Crystal & Symmetry & System & Theory & Remark & Result & experimental value \\
\hline
fergusonite NbO$_{4}$Y(110) surface & C2/c & 9.5 Å film & DFT-PBE & - & calculated lowest direct band-gap energy E$_{dir}$ 3.478 eV & bulk NbO4Y (monoclinic fergusonite, C2/c): band gap 4.56 eV (powder, 300 K, diffuse reflectance) \\
Al$_{3}$AsO$_{12}$P$_{2}$ & C2 & - & DFT-PBE & - & average distance d$_{avg}$ from As to the 4 nearest atoms 1.705 Å; average distance d$_{avg}$ from P to the 4 nearest atoms 1.539 Å & - \\
ordered Sr$_{0.25}$Ca$_{0.75}$Mg$_{2}$ & P3m1 & - & PBE+D3(BJ) & doubtful: it includes the strain energy of another functional's geometry & mixing enthalpy with respect to P63/mmc CaMg$_{2}$ and P63/mmc SrMg$_{2}$ 2.663 meV atom⁻¹ & - \\
ordered Mg$_{0.75}$Zn$_{0.25}$Se & R$\bar{3}$m & Br substitutional on Se (next to 3 Mg and 3 Zn), 6.25% Br & DFT-PBEsol & - & cell length a 3.844 Å; c 37.51 Å; avg. dopant–NN distance (6 neighbors) 2.846 Å; relative variation of the volume per atom 1.218 % & - \\
α-HgNa(001) surface & - & 5.3 Å film & DFT-PBE & - & mean nearest-neighbour distance 3.154 Å; distance between the top and bottom atomic planes of the slab 3.378 Å; shortest nearest-neighbor distance 3.045 Å & - \\
OZn(10$\bar{1}$0) surface & - & 11.2 Å film & HSE06@PBE & - & calculated band gap 2.55 eV & bulk OZn (P63mc): band gap 3.37 eV (powder, 10 K, photoluminescence) \\
B2 RuAl & Pm-3m & - & MS2 & - & density of states within about 0.4 eV of the Fermi energy 0.716 states/eV per atom & - \\
TaNbC2 & P-6m2 & (11-20) surface, 9.3 Å film & PW91 & doubtful: it includes the strain energy of another functional's geometry & surface energy σ 3.31 J m⁻² & - \\
InTe & P6$_{3}$/mmc & P substitutional on Te, 1 in 16 & r²SCAN+D3(BJ) & doubtful & ΔE$_{sub}$ 1.23 eV & - \\
rock-salt ScP & Fm-3m & (001) surface, 13.3 Å film & MACE-MPA-0 (machine-learned potential) & - & surface energy σ 0.86 J m⁻² & - \\
Cu$_{2}$MgO$_{3}$(010) surface & Pmmn & 14.3 Å film & DFT-PBE & doubtful & net spin moment 0.08 μB per atom & - \\
Ba$_{3}$O$_{9}$Ti$_{2}$Zr & Cmm2 & neutral vacancy on the Ba sublattice (site 2 of 2), 30-atom cell & RPBE & doubtful: the moment doesn't fit the electron count, so bands are partly filled on this k-mesh & total magnetic moment per cell 0.644 Bohr magnetons; maximum local spin moment 0.074 Bohr magnetons & - \\
ordered InP$_{0.8}$As$_{0.2}$ & R3m & - & DFT (LDA) & - & bulk modulus B 69 GPa & - \\
PbSe$_{5}$Sn$_{4}$ & I4/mmm & - & DFT (LDA) & without LO-TO splitting & highest Γ-point phonon frequency 145 cm⁻¹ & - \\
1T-Se$_{2}$Sn & - & 2D sheet, 4 layers & HSEsol & - & EA 5.25 eV & Se2Sn (P-3m1): electron affinity 5.18 eV (n-type) \\
rutile TiO2 & P42/mnm & (100) surface, 6.9 Å film & HSEsol & - & calculated band gap 3.71 eV & bulk TiO2 (rutile, P42/mnm): band gap 3.02 eV \\
β-Ge3N4 & P63/m & - & PET-OMat-S (machine-learned potential) & - & V/N 12.7 A^3/atom & - \\
AsKMg(11$\bar{2}$0) surface & P6$_{3}$mc & 8.9 Å film & revPBE+D3 & - & EA 1.34 eV & - \\
C$_{3}$Si$_{12}$Sn & P3m1 & - & GFN1-xTB (tight binding) & - & V/N 18.0 A^3/atom & - \\
orthorhombic GeMgN$_{2}$(010) surface & Pna2$_{1}$ & 13.2 Å film & PET-OMAD-S (machine-learned potential) & - & surface energy σ 1.77 J m⁻² & - \\
Al$_{2}$CNTi$_{4}$ & P$\bar{3}$m1 & neutral vacancy on the Al sublattice, 32-atom cell, from the pure elements & PET-OMAD-S (machine-learned potential) & - & E$_{f}$ 2.66 eV & - \\
ordered ZnS$_{0.25}$Se$_{0.75}$ & R3m & - & DFT-PBEsol & - & cell length a 3.934 Å; c 38.57 Å; density 5.111 g cm⁻³; mean nearest-neighbour distance 2.391 Å; shortest nearest-neighbor distance 2.320 Å & - \\
AgTi$_{2}$ & I4/mmm & Pt substitutional on Ag, 1 in 9 & DFT (LDA) & - & density of states within about 0.4 eV of the Fermi energy 0.751 states/eV per atom & - \\
As$_{3}$Ga$_{3}$In$_{2}$Sb$_{2}$ & R3m & S substitutional on As (site 1 of 3), 16.7% S & PBEsol+D3(BJ) & - & calculated energy gap between occupied and unoccupied states 0.000 eV & - \\